DFT results

HfS2 (hafnium disulfide) (P-3m1, No. 164), on the lattice of HfSe2; PBE+D3(BJ); elastic stiffness coefficient c33: 9.14 GPa; elastic stiffness coefficient c44: 5.22 GPa
fluorite-type PtAl2 (Fm-3m, No. 225); DFT-PBEsol; average volume per atom: 17.2 Å3/atom [experimental value: volume 17.20 Å³/atom (diffraction)]
InBPSb (R3m, No. 160); PBE+D3(BJ); average volume per atom: 21.9 Å3/atom
fcc lead; DFT-PBE; DOS within ~0.2 eV of EF: 0.519 states/eV per atom; average electron speed at the Fermi level: 13.56 10⁵ m/s
BiSbSe2I2 (Pmn21, No. 31); PET-OMat-S+D3(BJ) (machine-learned potential); Hill shear modulus: 10.51 GPa; Young's modulus (Voigt–Reuss–Hill average): 27.10 GPa; Poisson's ratio νH in the Hill approximation: 0.289
AlGaIn2Sb4 (R3m, No. 160); LAK (remark: doubtful: it includes the strain energy of another functional's geometry); formation enthalpy: -0.25 eV atom⁻¹
Pd3Y (Pm-3m, No. 221), on the lattice of YAl3; PET-OMat-S (machine-learned potential); Hill shear modulus: 33.95 GPa; Young's modulus (Voigt–Reuss–Hill average): 88.52 GPa; elastic stiffness coefficient c11: 108.8 GPa; elastic stiffness coefficient c12: 58.25 GPa; elastic stiffness coefficient c44: 41.34 GPa; Poisson's ratio νH in the Hill approximation: 0.304
ordered In0.75Ga0.25Se (P3m1, No. 156), -1% uniaxial strain along [11-20]; PBE+D3(BJ); me*: 0.08 m_0
BeGeAs2 (R3m), on the lattice of BeSnAs2; DFT-PBE; nearest-neighbor distance averaged over all atoms: 2.430 Å; average of the 4 shortest interatomic distances from the Ge site: 2.559 Å
ordered MnAs0.25P0.75 (P-6m2, No. 187); vdW-DF-cx; DOS at EF: 0.709 states/eV per atom; spin polarization P close to the Fermi level: -26.90 %; max. atomic spin moment ms: 2.281 μB
wurtzite zinc sulfide (P63mc, No. 186); DFT-PBE; Hill shear modulus: 32.69 GPa; Young's modulus (Voigt–Reuss–Hill average): 84.85 GPa; elastic stiffness coefficient c11: 116.1 GPa; elastic stiffness coefficient c12: 52.08 GPa; elastic stiffness coefficient c13: 39.34 GPa [experimental value: shear modulus 33.3 GPa (single crystal), Young's modulus 87.3 GPa (single crystal), C11 122 GPa (single crystal, ultrasonic), C12 60 GPa (wurtzite (2H), single crystal, 298 K), C13 50.9 GPa]
ordered Mg0.5Zn0.5O (P-3m1, No. 164), +2.4% uniaxial strain along [11-20], other dimensions held; PET-MAD-S 1.6 (machine-learned potential) (remark: without LO-TO splitting); top zone-centre optical mode: 653 cm^-1
RuN (ruthenium nitride) (P-62m, No. 189), on the lattice of TaN; DFT-PBEsol; DOS within ~0.2 eV of EF: 1.078 states/eV per atom; spin polarization P close to the Fermi level: 8.09 %; max. atomic spin moment ms: 0.468 μB
Pt2Si3C3Sn2 (P3m1, No. 156), +1.2% biaxial strain in the (11-20) plane; rVV10; a-axis length: 3.283 Å; lattice parameter c: 17.01 Å; density: 7.919 g/cc; nearest-neighbor distance averaged over all atoms: 2.113 Å; shortest Sn–neighbor distance in the first coordination shell: 2.161 Å; maximum first-shell Sn–neighbour separation r_max: 2.297 Å
NaP (P4/mmm); SCAN; DOS within ~0.2 eV of EF: 0.259 states/eV per atom; average electron speed at the Fermi level: 11.38 10⁵ m/s
ReMoTe4 (P-6m2, No. 187); vdW-DF (remark: doubtful: it includes the strain energy of another functional's geometry); formation enthalpy: 0.15 eV atom⁻¹
CsCl-type RhTi; DFT-PBEsol; average volume per atom: 14.5 Å3/atom [experimental value: RhTi (P4/mmm): volume 14.60 Å³/atom (diffraction)]
merenskyite (palladium ditelluride); MACE-MPA-0 (machine-learned potential) (remark: without LO-TO splitting); top zone-centre optical mode: 154 cm^-1
ordered MoS1.5Se0.5 (P-6m2, No. 187), P-6m2 order with 15% unlike pairs; DFT (LDA) (remark: doubtful: it includes the strain energy of another functional's geometry); relative energy vs. P3m1 ordering: 2.260 meV per atom
GaBP2 (P3m1, No. 156); revPBE; computed Eg: 0.40 eV
ZrMgLi2O4 (I-4m2, No. 119), +0.8% uniaxial strain along [001]; DFT-r2SCAN; a-axis length: 4.203 Å; lattice parameter c: 9.026 Å; density: 4.028 g/cc; nearest-neighbor distance averaged over all atoms: 2.095 Å; shortest Li–neighbor distance in the first coordination shell: 2.106 Å; maximum first-shell Li–neighbour separation r_max: 2.388 Å
HfMgSi2O7 (C2, No. 5), -2.4% biaxial strain in the (010) plane; r2SCAN+D3(BJ)-ATM; me*: 0.84 m_0
ordered Sn0.5Ge0.5O2 (P2/c, No. 13), +2% biaxial strain in the (001) plane, other dimensions held; DFT-PBE; me*: 0.15 m_0
LuInO3 (R32, No. 155), on the lattice of GaLuO3; DFT-PBE; me*: 0.31 m_0
GaCuSiO4 (Cc, No. 9); DFT-r2SCAN (remark: doubtful); hole effective mass (harmonic mean over directions): 5.317 m_0
cubic double perovskite strontium magnesium tungstate; DFT-PBEsol; average volume per atom: 12.3 Å3/atom
MgO (magnesium oxide) (Fm-3m, No. 225), +2% biaxial strain in the (001) plane; DFT-r2SCAN; average volume per atom: 9.5 Å3/atom [experimental value: unstrained MgO (Fm-3m): volume 9.35 Å³/atom (300 K, diffraction)]
Sn3Cu2AuNi6 (Immm, No. 71), +2% biaxial strain in the (100) plane, other dimensions held; DFT-PBEsol; nearest-neighbor distance averaged over all atoms: 2.582 Å; shortest Cu–neighbor distance in the first coordination shell: 2.589 Å; maximum first-shell Cu–neighbour separation r_max: 2.883 Å
cubic cobalt monogermanide; DFT-PBEsol; formation enthalpy: -0.30 eV atom⁻¹
ZnSnCd2O4 (Amm2, No. 38); PBE+D3(BJ); bulk modulus K: 90 GPa
ZnMg2O3 (Pmmm, No. 47), at 1.5 GPa; DFT-PBEsol; a-axis length: 2.987 Å; b-axis length: 4.217 Å; lattice parameter c: 8.952 Å; density: 4.771 g/cc; nearest-neighbor distance averaged over all atoms: 2.102 Å; shortest O–neighbor distance in the first coordination shell: 2.083 Å
ordered GaP0.75As0.25 (P-4m2, No. 115); GFN1-xTB (tight binding) (remark: without LO-TO splitting); top zone-centre optical mode: 336 cm^-1